We ran DFT-r2SCAN on an O atom (bonded to 3 In; 1.79 Å from the defect) at interstitial H (charge +1; as a hydroxyl; nearest metals In at 2.6 Å, In at 2.7 Å, In at 2.8 Å, In at 2.9 Å and In at 3.1 Å) in amorphous oxide of In and Zn in the atomic ratio 5:1 (remark: such values missed their lab check; a learned potential made the glass) and found that its quadrupole coupling C_Q of ¹⁷O is 3.64 MHz and its field-gradient asymmetry η is 0.32.

When the gas-phase dissociative ionization e⁻ + PtCl2(tmeda) → PtCl(tmeda) + Cl⁺ + 2 e⁻ (tmeda: tetramethylethylenediamine) is calculated with r²SCAN-D4//ωB97X-D3(BJ) (remark: not checked against measurements), the thermochemical threshold energy at 0 K is 17.11 eV.

When the metathesis reaction BBr3 + TiCl4 → BBr2Cl + TiBrCl3 in the gas phase is calculated with PBE0-D3(BJ)//ωB97X-D3(BJ) (remark: not checked against measurements), the transition-state enthalpy at 298 K (relative to the separated reactants, singlet path, step 1 of 2) is 28.5 kJ/mol.

We ran r²SCAN with a full core hole on an O atom (neighbours Zn at 1.95 Å (which has 3 O), Zn at 1.95 Å (4 O), In at 2.08 Å (5 O); 3.38 Å from the defect) at an O vacancy (charge 0; the missing O was bonded to 1 In, 1 Ga and 2 Zn; nearest metals In at 1.9 Å, Zn at 2.0 Å, Zn at 2.2 Å, Ga at 2.3 Å and Zn at 3.6 Å) in amorphous InGaZnO4 of low density (5.53 g/cm³) (1 eV broadening, energy scale calibrated to ZnO's measured peak) (remark: not checked against measurements; a learned potential made the glass) and found that its peak cross-section of the O K-edge absorption (1st of 3 peaks) is 0.83 Mb, its peak cross-section of the O K-edge absorption (2nd of 3 peaks) is 0.87 Mb and its peak cross-section of the O K-edge absorption (3rd of 3 peaks) is 0.39 Mb.

When a Ga atom (neighbours O at 1.83, 1.85, 1.88 and 2.00 Å; nearest metal Zn at 3.10 Å; 2.0 Å from the defect) at an O vacancy (charge +2; the missing O was bonded to 1 Ga and 3 Zn; nearest metals Ga at 2.0 Å, Zn at 2.1 Å, Zn at 2.7 Å, Zn at 2.8 Å and Ga at 3.4 Å) in amorphous 1:3:6 indium-gallium-zinc oxide is calculated with HSE06 on r²SCAN geometries (remark: such values missed their lab check; a learned potential made the glass), the quadrupole coupling C_Q of ⁷¹Ga is 21.2 MHz and the field-gradient asymmetry η is 0.41.

In the lab, SiO2 (P42/mnm) shows a = 4.177, c = 2.665 Å (diffraction). We ran DFT-r2SCAN on SiO2 in P42/mnm (rutile-type structure) and found that its lattice constant a is 4.186 Å and its lattice constant c is 2.670 Å.

We ran LAK on r²SCAN geometries on an O atom (bonded to 2 In and 1 Ga at 1.91 to 2.20 Å) in amorphous oxide of In and Ga in the atomic ratio 2:1 (defect-free quenched configuration #3) (remark: such values missed their lab check; a learned potential made the glass) and found that its quadrupole coupling C_Q of ¹⁷O is 3.72 MHz.

When interstitial N in bixbyite In2O3 in Ia-3 (charge +2, spin 1/2, about C1 symmetry, nucleus: O with 1 N at 1.34 Å and 2 In at 2.21 to 2.27 Å, 1.34 Å from the atom with the most spin) is calculated with DFT-HSE06, the principal ¹⁷O hyperfine value (smallest in size) is 10.5 MHz, the principal ¹⁷O hyperfine value (middle in size) is 12.7 MHz, the principal ¹⁷O hyperfine value (largest in size) is -68.4 MHz and the core-polarization part of the isotropic ¹⁷O hyperfine coupling is 19.8 MHz.

When a substitutional Ca impurity at the Al site paired with a substitutional Hf impurity at the Al site in wurtzite aluminium nitride in P63mc (charge +1, spin 1/2, about C1 symmetry, nucleus: Al with 4 N at 1.85 to 1.94 Å, 1.94 Å from the atom with the most spin) is calculated with PBEsol on HSE06 geometries, the quadrupole coupling eQVzz/h of ²⁷Al is 8.16 MHz and the net spin on the atom (in its Voronoi cell) is 0.002 electrons.

We ran HISS on a substitutional Cu impurity at the Ga site in zinc-blende gallium monophosphide in F-43m (N↑ − N↓ equivalent to 1 μB at q = -1 and 0 μB at q = -2) (remark: from an extrapolated curve; such barriers missed their lab check, and real ones can be far lower) and found that its classical capture barrier from the configuration-coordinate curves (hole capture at charge -2) is 1.10 eV.

When a Ga atom (neighbours O at 1.82, 1.83, 1.84 and 2.05 Å; nearest metal Ga at 3.01 Å; 2.62 Å from the defect) at an O vacancy (charge +2; the missing O was bonded to 2 Ga and 1 Zn; nearest metals Zn at 1.8 Å, Ga at 2.1 Å, Ga at 2.6 Å, Zn at 3.0 Å and Ga at 3.3 Å) in amorphous Ga-Zn oxide (Ga:Zn = 2:1) is calculated with DFT-r2SCAN (remark: such values missed their lab check; a learned potential made the glass), the quadrupole coupling C_Q of ⁷¹Ga is 27.2 MHz and the field-gradient asymmetry η is 0.24.

When a Ga atom (bonded to 4 O; 3.80 Å from the defect) at an O vacancy holding one H (charge +1; as H on metal; the missing O was bonded to 1 Ga and 2 Zn; nearest metals Zn at 1.6 Å, Zn at 1.9 Å, Ga at 2.8 Å, Ga at 3.2 Å and Ga at 3.4 Å) in amorphous oxide of Ga and Zn in the atomic ratio 1:1 is calculated with DFT-r2SCAN (remark: such values missed their lab check; a learned potential made the glass; includes a lasting rearrangement of the glass), the quadrupole coupling C_Q of ⁷¹Ga is -17.1 MHz and the field-gradient asymmetry η is 0.49.

When Si-N bond breaking by H2O in the water-solvated Si(OH)3-N(CH3)SiH3 cluster model of SiCN (+3 explicit H2O, pure H2O, associative) is calculated with PBE0-D3(BJ)/SMD//B3LYP-D4 (remark: this method missed its lab check; ωB97M-V's Si-N barriers are far below those from measured etch rates), the Gibbs energy barrier at 25 °C (largest rise from the reactants or any minimum reached first) is 79.4 kJ/mol and the log10 of the Eyring rate per bond in s⁻¹ (25 °C, in pure water) is -1.1.

We ran DFT-HSE06 on a substitutional Li impurity at the Ga site paired with a substitutional Zn impurity at the Ga site in hexagonal gallium mononitride (charge -1, spin 1, about Cs symmetry, nucleus: N with 3 Ga at 1.95 Å and 1 Li at 2.28 Å, with the most spin) and found that its principal ¹⁴N hyperfine value (smallest in size) is -4.71 MHz, its principal ¹⁴N hyperfine value (middle in size) is -4.85 MHz, its principal ¹⁴N hyperfine value (largest in size) is 49.1 MHz and its core-polarization part of the isotropic ¹⁴N hyperfine coupling is -18.2 MHz.

We ran LAK on r²SCAN geometries on an O atom (bonded to 4 In at 2.09 to 2.36 Å) in amorphous oxide of In and Ga in the atomic ratio 3:1 (defect-free quenched configuration #8) (remark: such values missed their lab check; a learned potential made the glass) and found that its quadrupole coupling C_Q of ¹⁷O is -2.08 MHz.

When the etch step (*Si)2(*SiCl)SiCl + CF3(g) → (*Si)(*SiCl)SiCl(CF3) + *Si• (CF3• breaking the Si-Si back bond) on Si(100)-2×1 with the dangling bond of every dimer atom saturated by one Cl (1.18 nm² surface cell) is calculated with transition-state theory on HSE06-D3(BJ)//r²SCAN+rVV10 with a ωB97M-V cluster correction (remark: r2SCAN+rVV10 missed its lab check on barriers; a higher saddle may lie on the way; a lower path may exist; semilocal DFT tends to lower or remove radicals' barriers), the log10 of the rate of crossing the barrier in s⁻¹ (from the gas at 1 Torr, per free site, 25 °C) is -15.9, the log10 of the rate of crossing the barrier in s⁻¹ (from the gas at 1 Torr, per free site, 250 °C) is -8.7, the log10 of the rate of crossing the barrier in s⁻¹ (from the gas at 1 Torr, per free site, 600 °C) is -4.6 and the log10 of the rate constant of crossing the barrier in s⁻¹ (from the adsorbed state, 25 °C) is -6.6.

We ran DD-PBE0 on HSE06 geometries on Ca on Hf's site next to interstitial Li in monoclinic HfO2 in P21/c (charge 0, spin 1/2, about C1 symmetry, nucleus: Ca with 7 O at 2.21 to 2.41 Å and 1 Li at 2.34 Å, part of the defect, 2.36 Å from the atom with the most spin) (remark: this charge is never the stable one; the isotropic part lacks core polarization) and found that its isotropic ⁴³Ca hyperfine coupling a is -2.42 MHz and its axial ⁴³Ca hyperfine coupling b (A∥ = a + 2b) is -1.68 MHz.

We ran binary-encounter-Bethe (BEB) theory on G0W0 levels//ωB97X-D3(BJ) on gaseous GaH(OiPr) (name: hydrido(isopropoxo)gallium) (remark: not checked against measurements) and found that its electron-impact ionization rate coefficient (Maxwellian electrons, kT = 2 eV) is 4.5e-16 m³/s, its electron-impact ionization rate coefficient (Maxwellian electrons, kT = 3 eV) is 3.2e-15 m³/s, its electron-impact ionization rate coefficient (Maxwellian electrons, kT = 5 eV) is 1.9e-14 m³/s and its electron-impact ionization rate coefficient (Maxwellian electrons, kT = 10 eV) is 9.8e-14 m³/s.

When a Si atom (bonded to 3 O at 1.63 to 1.64 Å; 1.5 Å from the defect's centre; 4.1 Å into the amorphous SiO2 from the interface) at an O vacancy (charge 0; 4.6 Å into the amorphous SiO2 from the interface) in a stack of SiO2/4H-SiC(1-100) interface is calculated with r²SCAN ΔSCF on HSE06 geometries (remark: atoms' shifts narrowly missed their lab check; one small model of the interface; the frozen core made Si's shifts 12% too large in test molecules; includes this model's interface dipole), the core-level Si 2p binding-energy shift (relative to the mean line inside the 4H-SiC without the defect) is 1.89 eV.

We ran RPBE on rescaled r²SCAN geometries on a suspended (111)-oriented film, 0.49 nm in thickness, of ScAl in Pm-3m (5 atomic layers, Al-terminated on both sides, T = 300 K, transport along [10-1]) (remark: not checked against measurements; partly reconstructed from the ideal cut; functionals differ widely on its moments) and found that its ballistic conductance per width (Fermi level shifted by -0.2 eV) is 1.83 G₀/nm, its ballistic conductance per width (Fermi level shifted by -0.1 eV) is 3.10 G₀/nm, its ballistic conductance per width (Fermi level shifted by +0.1 eV) is 3.78 G₀/nm and its ballistic conductance per width (Fermi level shifted by +0.2 eV) is 2.19 G₀/nm.

We ran r²SCAN+rVV10 on wurtzite GaN with Be on 4.17% of the cation sites and Sn on 4.17% of the cation sites (stress-free, one quasi-random Ga44Be2Sn2N48 cell, lowest unconstrained path found for polarization reversal in 48 formula units) and found that its volume per cation site (at the transition state) is 23.13 Å³, its c/a ratio (at the transition state) is 1.645 and its calculated band gap (at the transition state) is 2.09 eV.

We ran r²SCAN on HSE06 geometries on a substitutional Ag impurity at the Ti site in rutile titanium(IV) oxide (charge 0, spin 1/2, about D2h symmetry, nucleus: Ag with 6 O at 2.00 to 2.09 Å, part of the defect and with the most spin) (remark: transition-metal guests' couplings missed their lab check; this charge is never the stable one; the orbital term is left out, and may be large) and found that its axial ¹⁰⁷Ag hyperfine coupling b (A∥ = a + 2b) is -24.0 MHz.

We ran DFT-r2SCAN on an O atom (bonded to 2 Ga and 1 Zn; 2.52 Å from the defect) at an O vacancy (charge +2; the missing O was bonded to 1 Ga and 3 Zn; nearest metals Zn at 2.4 Å, Zn at 2.5 Å, Zn at 2.6 Å, Ga at 2.7 Å and In at 3.1 Å) in amorphous 3:2:1 indium-gallium-zinc oxide (remark: not checked against measurements; a learned potential made the glass; without the cell's charged background, about 0.2 eV higher per unit of positive charge; with the core hole its sign may differ) and found that its initial-state O 1s binding-energy shift (relative to its element's mean in the defect-free film) is 0.42 eV and its initial-state O 1s binding-energy shift (relative to the same atom without the defect) is 0.13 eV.

When adsorbed Ti(CH3)Cl on Si–Ti-terminated C54-TiSi2(131) (lattice constants ordered a < b < c) is calculated with optB88-vdW//rev-vdW-DF2 (remark: the same calculation in rev-vdW-DF2 missed its lab check), the formation energy (against Ti(s), CH4(g), HCl(g) and H2(g)) is -3.17 eV.